DFT results

Crystal  Space group  Theory  Mean atomic volume [A^3/atom]  experiment
IrGa₂  Fm-3m  r²SCAN  16.9  IrGa2 (Cmcm): volume = 15.32 Å³/atom (diffraction)